Computed values

[DFT-PBE] Mn3Ni20P6 [Fm-3m]: unit-cell parameter a = 11.03 angstrom [lab value: a = 11.082 Å (295 K, Guinier-Hägg powder XRD)]
[DFT (LDA)] ordered Al0.5Ga1.5O3 [Cm]: V/N = 10.1 Å3/atom